First-principles data

Within PBE, a sheet of Bi2 Pb1 Te4 is found to have a reciprocal of the direction-averaged inverse hole effective mass of 0.333 m_0 and a mean 2D Young's modulus of 65.59 N/m.
Fe1 Pt2 in I4/mmm (cell parameters taken from FeNi2) was studied in EAM (force field), where its lowest optical phonon frequency at Γ (imaginary shown as negative) equals 111.0 1/cm.
ordered Ge0.25Si0.75 in P-4m2 ((100) biaxial strain, ε = +2%) was studied in Tersoff (force field) (remark: without LO-TO splitting), where its highest-frequency Γ mode without LO–TO splitting equals 506 1/cm. Measurements on Ge0.25Si0.75 (diamond-type random alloy, Fd-3m) find a highest zone-centre phonon of 502 cm⁻¹ (film, 300 K, Raman scattering).
Within PBE, Co6 La5 Mg11 in Cmmm is found to have a V/N of 22.1 Å³/atom.
Ni2GeSi in Pmn21 was studied in PBEsol, where its volumetric mass density equals 7.263 g/cm³, its nearest-neighbor distance averaged over all atoms equals 2.295 Å, its cell length a equals 3.363 Å, its b-axis lattice constant equals 5.257 Å, its lattice parameter c equals 5.642 Å and its mean distance d_avg of the 10 nearest atoms from the Ni site equals 2.507 Å.
Within r²SCAN+rVV10, AgAuPdSn in Pm (remark: doubtful: it includes the strain energy of another functional's geometry) is found to have a formation energy from the elements of -0.22 eV atom⁻¹.
Within TASK, 3C-gallium phosphide is found to have a reciprocal of the direction-averaged inverse hole effective mass of 0.244 m_0. Experiment gives it a hole mass of 0.5 m_e (mean value).
ordered Na0.25Rb0.75H in Pmmm was studied in r2SCAN, where its formation energy from the elements equals -0.21 eV atom⁻¹.
Within PBE+U, Fe1 Mn1 O6 Sb2 in R3 is found to have a density of states N(E) averaged over approximately EF ± 0.2 eV of 0.321 states/eV per atom, a spin polarisation near the Fermi level of -100 % and a largest on-site spin moment of 4.077 μ_B.
Within r²SCAN+D3(BJ), NbPtS4 in P2/m is found to have a mean distance d_avg of the 3 nearest atoms from the S site of 2.443 Å.
Within PET-MAD-S 1.6 (machine-learned potential), FeSi-type ruthenium monosilicide (remark: without LO-TO splitting) is found to have a highest-frequency Γ mode without LO–TO splitting of 404 1/cm.
Ge3 Si2 Sn1 in Imm2 (uniaxial strain ε = +1% along [001]) was studied in GFN1-xTB (tight binding) (remark: without LO-TO splitting), where its highest-frequency Γ mode without LO–TO splitting equals 349 1/cm.
B1 In1 N1 Sb1 in P3m1 ((0001) biaxial strain, ε = -1.2%) was studied in PET-MAD-S 1.6 (machine-learned potential), where its V/N equals 17.0 Å³/atom.
Ga1 In1 P1 Sb1 in Pmm2 was studied in PBE+D3(BJ) (remark: doubtful: it includes the strain energy of another functional's geometry), where its formation energy from the elements equals -0.12 eV atom⁻¹.
Within rev-vdW-DF2, ordered In0.5Al0.5N in R3m (cell parameters taken from InGaN2) is found to have a calculated direct gap Eg,dir of 0.396 eV. In experiments on In0.5Al0.5N (alloy, wurtzite, P63mc), the optical gap is 2.56 eV (film, sputtered on sapphire, degenerate n-type 10^20-10^21 cm-3, Burstein-Moss shifted).
Fe1 Mn2 Te3 in R-3c (external pressure of 8 GPa) was studied in PBEsol, where its calculated energy band gap equals 0.00 eV.
Within HSE06@PBE, As1 Bi1 O6 Sr2 in I4/m ((001) biaxial strain, ε = -3%) is found to have a calculated direct gap Eg,dir of 3.725 eV.
NaCl-type copper(I) bromide was studied in revPBE+D3(BJ), where its V/N equals 18.3 Å³/atom. When CuBr (F-43m) is measured, the volume is 23.09 Å³/atom (diffraction).
Within PBEsol, RuCo2Ni2Si10 in R-3m (+2% biaxial strain in the (0001) plane) is found to have a cell length a of 3.848 Å, a lattice parameter c of 47.01 Å, a volumetric mass density of 5.101 g/cm³, a nearest-neighbor distance averaged over all atoms of 2.305 Å, a minimum distance from Co to its nearest neighbors of 2.236 Å and a largest Co–ligand distance in the first coordination shell of 2.360 Å.
Within PBEsol+SOC, ordered PtGe0.5Si0.5 in P4/mmm is found to have a density of states N(E) averaged over approximately EF ± 0.2 eV of 0.520 states/eV per atom and a ⟨vF⟩ of 5.991 10⁵ m/s.
Al1 Cu1 O6 Sn2 in R3 was studied in rigid-ion Morse (force field) (remark: without LO-TO splitting), where its highest-frequency Γ mode without LO–TO splitting equals 815 1/cm.
Within r2SCAN, Ca1 Cd1 Mg2 Te4 in Cm is found to have a mean distance d_avg of the 4 nearest atoms from the Te site of 2.881 Å.
A sheet of tin(II) iodide was studied in PBE+D2, where its ionization potential equals 5.77 eV.
Within B3LYP, rock-salt aluminum nitride (uniaxial strain ε = -1% along [111]) is found to have a calculated direct gap Eg,dir of 7.662 eV. Measurements on AlN (F-43m) find a smallest direct gap of 5.93 eV (film, spectroscopic ellipsometry).
Within PBEsol, Ge1 O8 Si2 Zr1 in C2 is found to have a volumetric mass density of 2.852 g/cm³, a nearest-neighbor distance averaged over all atoms of 1.673 Å, a cell length a of 7.428 Å, a b-axis lattice constant of 7.396 Å, a lattice parameter β (conventional cell) of 91.05 ° and a mean distance d_avg of the 4 nearest atoms from the Zr site of 1.941 Å.
Within PBEsol, Mn1 Mo1 in Pm-3m is found to have a formation energy from the elements of 0.13 eV atom⁻¹.
Be1 La2 Sb2 Te1 in P-6m2 was studied in r2SCAN, where its cell length a equals 4.785 Å, its lattice parameter c equals 11.80 Å, its volumetric mass density equals 4.669 g/cm³, its nearest-neighbor distance averaged over all atoms equals 2.762 Å, its minimum distance from Te to its nearest neighbors equals 3.491 Å and its largest Te–ligand distance in the first coordination shell equals 3.491 Å.
C1 N3 Nb2 Ta2 in Cm (uniaxial strain ε = +1.5% along [100]) was studied in r2SCAN, where its largest N–ligand distance in the first coordination shell equals 2.350 Å and its mean transverse strain ε_trans equals -0.516 %.
Within r2SCAN, Zr5CN4 in C2/m is found to have a density of states N(E) averaged over approximately EF ± 0.2 eV of 0.290 states/eV per atom.
Within LDA, 4H-zinc sulphide ((0001) biaxial strain, ε = -0.8%) is found to have a V/N of 18.5 Å³/atom. When unstrained ZnS (4-layer polytype, P63mc) is measured, the volume is 19.81 Å³/atom (diffraction).
Within LDA, Mo2 N3 Nb1 in P63/mmc is found to have a density of states N(E) averaged over approximately EF ± 0.4 eV of 0.447 states/eV per atom.
Mo1 Pt2 in Immm was studied in PET-OMAD-S (machine-learned potential), where its V/N equals 14.9 Å³/atom. Measurements on it find a volume of 15.06 Å³/atom (diffraction).